[r2SCAN meta-GGA] monoclinic β-LiFeO₂: ρ_calc = 4.41 g/cm^3, E_coh per atom = 4.87 eV atom⁻¹; vs experiment: LiFeO2 (cubic, Fm-3m): density 4.368 g/cm³ (single crystal)
[r²SCAN+U+rVV10] K2MnI6 (P21/c): enthalpy of formation = -0.9 eV atom⁻¹
[r2SCAN meta-GGA] tetragonal Th₂B₃S₂ (I4/mmm): ρ_calc = 7.73 g/cm^3, E_coh per atom = 6.30 eV atom⁻¹, DOS at the Fermi level = 0.408 per eV per atom
[r2SCAN meta-GGA] orthorhombic CuHgSbSe₃ (Cmc2₁): atomic volume = 27 A^3/atom
[DFT (PBE)] Mg2IrSn (F-43m): magnetic moment per atom = 0.0 μ_B/atom
[HSE06 hybrid DFT] cubic SrTiWO₆ (F-43m): calculated bandgap = 2.5 eV
[r²SCAN+U] monoclinic LiV₂O₅ (Cm): atomic volume = 12 A^3/atom; vs experiment: LiV2O5 (Cmcm): volume 12.53 Å³/atom (diffraction)
[r²SCAN+rVV10] orthorhombic NbMoI₈ (Ccc2): maximum local moment m_max = 2.08 μ_B, saturation magnetic polarisation J_s = 0.09 T, min(E_non-FM) − E_FM = 14 meV per magnetic atom
[r2SCAN meta-GGA] LiVTe2 (C2/m): maximum local moment m_max = 2.14 μ_B, saturation magnetic polarisation J_s = 0.25 T, magnitude of the spin polarisation of the Fermi-level density of states = 82 %, min(E_non-FM) − E_FM = 8 meV per magnetic atom
[r2SCAN meta-GGA] perovskite-type CeRh₃B(100): surface energy σ = 1.9 J/m2
[r²SCAN+U] rhombohedral BaNiO₂ (R-3m): magnetic moment per atom = 0.0 μ_B/atom
[r2SCAN meta-GGA] hexagonal Be₃MoN₃ (P6₃/mmc): ρ_calc = 5.11 g/cm^3, E_coh per atom = 5.41 eV atom⁻¹, DOS at the Fermi level = 0.17 per eV per atom
[r2SCAN meta-GGA] cubic LiTiF₃ (Pm-3m): atomic volume = 10 A^3/atom
[HSE06 hybrid DFT] MgO4H2 (P-1): calculated bandgap = 4.7 eV
[r²SCAN+U] triclinic Li₂Fe₂(PO₄)(P₂O₇) (P1): enthalpy of formation = -2.3 eV atom⁻¹
[HSE06 hybrid DFT] Rb2SiCl6 (Fm-3m): calculated smallest valence-to-conduction band separation at the same k-point = 4.42 eV
[r2SCAN meta-GGA] half-Heusler TiIrSn: maximum local moment m_max = 0.60 μ_B, saturation magnetic polarisation J_s = 0.19 T, magnitude of the spin polarisation of the Fermi-level density of states = 71 %
[r²SCAN+D4] monoclinic CuTe₂Cl (P2₁/c): calculated bandgap = 0.7 eV; vs experiment: optical gap 1.2 eV (single crystal, 298 K, spectral reflectance)
[r2SCAN meta-GGA] YZnAl (P63/mmc): enthalpy of formation = -0.5 eV atom⁻¹
[r²SCAN+rVV10] rhombohedral MgInGaTe₄ (R3m): calculated bandgap = 0.3 eV
[r²SCAN+U] tetragonal CsCoF₄ (P4/mbm): magnetic moment per atom = 0.0 μ_B/atom
[r2SCAN meta-GGA] orthorhombic Li₂Mg₃Mn₂N₄ (Pmm2): atomic volume = 11 A^3/atom
[r2SCAN meta-GGA] BaSrF4 (P-6): ρ_calc = 5.12 g/cm^3, E_coh per atom = 5.38 eV atom⁻¹
[r²SCAN+U] orthorhombic CsCaCrF₆ (Imma): enthalpy of formation = -3.5 eV atom⁻¹
[r2SCAN meta-GGA] spinel CdCr₂Se₄: enthalpy of formation = -0.8 eV atom⁻¹
[r2SCAN meta-GGA] orthorhombic PdThS₂ (Pnma): ρ_calc = 7.83 g/cm^3, E_coh per atom = 5.57 eV atom⁻¹
[HSE06 hybrid DFT] AuBrF (I-42d): calculated bandgap = 2.2 eV
[r²SCAN+rVV10] NbTe2 (R-3m): atomic volume = 28 A^3/atom; vs experiment: NbTe2 (C2/m): volume 26.20 Å³/atom (diffraction)
[r2SCAN meta-GGA] LaLu3O6 (P21/m): atomic volume = 14 A^3/atom
[r²SCAN+U] tetragonal Mn₂MoO₆ (P4₂/mnm): ρ_calc = 5.39 g/cm^3, decomposition energy ΔE_d (compound minus competing phases) = 41 meV atom⁻¹, DOS at the Fermi level = 0.18 per eV per atom
[r²SCANh] monoclinic CaLa₂ZrO₆ (P2₁/c): atomic volume = 15 A^3/atom
[DD-r²SCANH with spin-orbit coupling] monoclinic CsNaCdO₂ (C2/c): calculated bandgap = 4.0 eV